{"formula": "Ag12Ca5Zn2", "sg": "C2/m", "xc": "r2SCAN", "resistivity times mean free path along worst axis [×10⁻¹⁶ Ω m²]": 27.6}
{"formula": "AgAlLaMg", "sg": "F-43m", "xc": "r2SCAN", "formation energy [eV/atom]": -0.29}
{"formula": "C12H8FN3", "sg": "P-1", "xc": "HSE06", "calculated least direct gap [eV]": 3.26, "calculated band gap with spin-orbit coupling [eV]": 3.24}
{"formula": "Cl2I4NpRb2", "sg": "C2/m", "xc": "r²SCAN+rVV10", "distance to the next valence band of its spin [eV]": 0.11}
{"formula": "CoF6SnZn", "sg": "P312", "xc": "r²SCAN+U", "field gradient Vzz (Zn) [×10²¹ V/m²]": 1.29, "field gradient's asymmetry (Zn)": 0.00, "quadrupole coupling size (Zn) [MHz]": 3.81, "highest NQR line (Zn) [MHz]": 1.14, "field gradient Vzz (Co) [×10²¹ V/m²]": 9.58, "field gradient's asymmetry (Co)": 0.00}
{"formula": "CdZnSeS", "sg": "R3m", "xc": "HSE06", "calculated least direct gap [eV]": 1.63, "calculated band gap with spin-orbit coupling [eV]": 1.49, "calculated least direct gap with spin-orbit coupling [eV]": 1.49, "observed": "Cd0.5Zn0.5S0.5Se0.5 (wurtzite, P63mc): band gap 2.45 eV (film, 300 K, optical transmission), band gap 2.43 eV (film, 300 K, optical transmission)"}
{"formula": "LaPd", "sg": "Pnma", "xc": "r2SCAN", "mean Bader charge (La) [e]": 1.37, "mean Bader charge (Pd) [e]": -1.37}
{"formula": "B12NaSr", "sg": "Fm-3m", "xc": "r2SCAN", "field gradient Vzz (Na) [×10²¹ V/m²]": 0.00, "field gradient Vzz (Sr) [×10²¹ V/m²]": 0.00, "field gradient Vzz (B) [×10²¹ V/m²]": -1.53, "field gradient's asymmetry (B)": 0.06, "quadrupole coupling size (B) [MHz]": 1.50, "highest NQR line (B) [MHz]": 0.752}
{"formula": "Cu3GeS2Se2", "sg": "Fmm2", "xc": "r2SCAN", "remark": "metallic, and in good metals electrons carry most of the heat", "bulk over shear modulus": 2.65, "longitudinal sound speed [km/s]": 4.78, "transverse sound speed [km/s]": 2.40, "mean sound speed [km/s]": 2.69, "Debye temperature [K]": 298, "minimum lattice thermal conductivity [W/(m K)]": 0.74}
{"formula": "C3H9N3O2", "sg": "P212121", "xc": "r²SCAN+rVV10", "electrons per atom (filled shells, C 2p)": 2.3, "band centre from the valence band top (filled shells, C 2p) [eV]": -5.35, "electrons per atom (filled shells, H 1s)": 0.6, "band centre from the valence band top (filled shells, H 1s) [eV]": -6.17, "electrons per atom (filled shells, O 2p)": 4.7, "band centre from the valence band top (filled shells, O 2p) [eV]": -2.67}
{"formula": "NaTlNpCl6", "sg": "P-31c", "xc": "r²SCAN+rVV10", "sizes of spin moments (with spin-orbit coupling, Np) [μB]": 2.72, "net spin moment (with spin-orbit coupling) [μB per formula unit]": 2.87}
{"formula": "Ir2NTa4", "sg": "Fd-3m", "xc": "r2SCAN", "field gradient Vzz (N) [×10²¹ V/m²]": 0.62, "field gradient's asymmetry (N)": 0.00, "quadrupole coupling size (N) [MHz]": 0.306, "highest NQR line (N) [MHz]": 0.230}
{"formula": "Ca2Cu5Ga5", "sg": "Pmmm", "xc": "r2SCAN", "permittivity at 633 nm (ε1)": -6.1, "permittivity at 633 nm (ε2)": 17}
{"formula": "AsBa4Cl2Sb", "sg": "P2/m", "xc": "r²SCAN+rVV10", "volume [Å³/atom]": 37.5}
{"formula": "Eu2GeSe4", "sg": "P21/m", "xc": "r²SCAN+rVV10 shifted to the HSE06 gap", "refractive index at 589 nm (along c)": 2.30, "refractive index at 589 nm (along b)": 2.32, "refractive index at 589 nm (perpendicular to the bc plane)": 2.75}
{"formula": "CPTh2", "sg": "R-3m", "xc": "r2SCAN", "colour CIELAB (L*)": 63, "colour CIELAB (a*)": 3, "colour CIELAB (b*)": -2, "colour CIELAB (C*)": 4}
{"formula": "VNi2Rh", "sg": "Pmmn", "xc": "r2SCAN", "field gradient Vzz (V) [×10²¹ V/m²]": 1.61, "field gradient's asymmetry (V)": 0.56, "quadrupole coupling size (V) [MHz]": 2.03, "highest NQR line (V) [MHz]": 0.420, "field gradient Vzz (Ni) [×10²¹ V/m²]": -0.36, "field gradient's asymmetry (Ni)": 0.34}
{"formula": "RhTa3Ti2", "sg": "C2/m", "xc": "r2SCAN", "reflectance (450 nm) [%]": 53, "reflectance (550 nm) [%]": 60, "reflectance (633 nm) [%]": 62, "reflectance (650 nm) [%]": 63}
{"formula": "AgBa2Bi4Rh3", "sg": "P-4m2", "xc": "r²SCAN+rVV10", "mean Bader basin volume (Ba) [Å³]": 26.5, "mean Bader basin volume (Rh) [Å³]": 23.4, "mean Bader basin volume (Ag) [Å³]": 21.8, "mean Bader basin volume (Bi) [Å³]": 27.5}
{"formula": "F6Mg2Zn", "sg": "Pnnm", "xc": "r2SCAN", "mean Bader basin volume (Mg) [Å³]": 4.6, "mean Bader basin volume (Zn) [Å³]": 8.6, "mean Bader basin volume (F) [Å³]": 14.3}
{"formula": "Ga4NiPt", "sg": "P4/mmm", "xc": "r2SCAN", "plasma frequency [eV]": 7.42, "rms Fermi velocity [×10⁵ m/s]": 9.61, "resistivity times mean free path [×10⁻¹⁶ Ω m²]": 8.85, "lowest plasma frequency [eV]": 7.00, "highest plasma frequency [eV]": 7.62, "resistivity times mean free path along best axis [×10⁻¹⁶ Ω m²]": 8.34}
{"formula": "F5W", "sg": "C2/c", "xc": "r²SCAN+U+rVV10", "gap slope with pressure [meV/GPa]": -7.6, "calculated gap slope with log volume [eV]": 0.16, "calculated least direct gap slope with log volume [eV]": 0.34, "log moment slope with log volume": 0.01, "hydrostatic bulk modulus [GPa]": 21.6}
{"formula": "Tl3WF7", "sg": "R3m", "xc": "r²SCAN+U", "nearest neighbours (W–F) [Å]": 2.00, "nearest neighbours (Tl–F) [Å]": 2.67}
{"formula": "Ca2MgO3", "sg": "P-3m1", "xc": "r2SCAN", "mean Bader basin volume (Ca) [Å³]": 11.1, "mean Bader basin volume (Mg) [Å³]": 5.1, "mean Bader basin volume (O) [Å³]": 15.4}